triclinic Na₂CaP₂O₇ (#2) was studied in an estimate of Ce³⁺'s light (r²SCAN+U ΔSCF and a learned potential's force constants, scaled to measurement), where its estimated photon energy of 5d → 4f emission from trivalent cerium equals 3.84 eV.

orthorhombic CsGdSiS₄ (#19) was studied in an estimate of Ce³⁺'s light (PBEsol ΔSCF and a learned potential's force constants, scaled to measurement), where its estimated photon energy of 5d → 4f emission from trivalent cerium equals 2.69 eV.